Simulation summary

ordered Hf₀.₅Ti₀.₅OsAs (Amm2), (100)-plane biaxial strain: +1%; DFT-LDA; strain energy E_s 2.046 meV atom⁻¹; mean biaxial stress (tension positive) 1.182 GPa
ordered MoTe₀.₅S₁.₅ (Cm), [001] axis strained uniaxially by +3%; PBE+D3(BJ); unit-cell edge length a 25.80 Å; lattice constant b 3.213 Å; c 5.727 Å; crystal density 5.953 g/cm^3; mean nearest-neighbor separation 2.457 Å; minimum distance from Te to its nearest neighbors 2.702 Å
ordered InGa₀.₅Al₀.₅O₃ (P6̄m2); MACE-MPA-0 (machine-learned potential); V/N 12 Å³/atom
MgCd2ZnS4 (P3m1), +0.5% biaxial strain in the (0001) plane; r2SCAN+D3(BJ); calculated band gap 2.1 eV
InAlPSb (Pmm2), on the lattice of GaAlPSb; PET-OMat-S (machine-learned potential); minimum optical phonon frequency ω_min at the Γ point (imaginary modes negative) 47.00 1/cm
Al3 Co2 Ni2 (R3̄m), +2.4% biaxial strain in (0001), no Poisson relaxation; GGA-PBE; density of states N(E) averaged over approximately E_F ± 0.2 eV 1.083 states/eV per atom; spin polarization around the Fermi energy -41.63 %; maximum site-projected spin moment 1.028 μ_B
3R-CuRhO₂, (0001)-plane biaxial strain: +2.4%; PET-OMAD-S (machine-learned potential); V/N 12 Å³/atom; vs measured: unstrained CuRhO2 (R-3m): volume = 11.71 Å³/atom (diffraction)
Mg2 O3 Zn1 (P3̄m1); GGA-PBE; static dielectric constant κ 15